Calculated properties

As measured, Sb2Te3 (R-3m) has a shear modulus of 18 GPa (polycrystal, 300 K, resonant ultrasound) and a Young's modulus of 45 GPa (polycrystal, 300 K, resonant ultrasound). Sb2Te3 (C2/m) was studied in r2SCAN+D4, where its shear modulus equals 16 GPa and its Young's modulus equals 40 GPa.

Na8Bi3Nb5O24 (R3) was studied in r2SCAN, where its shear modulus equals 38 GPa and its Young's modulus equals 97 GPa.

Within r2SCAN, CsTi4O8 (C2/m) is found to have a shear modulus of 33 GPa and a Young's modulus of 85 GPa.

Mg21Ta10N30 (Cm) was studied in r2SCAN, where its shear modulus equals 115 GPa and its Young's modulus equals 287 GPa.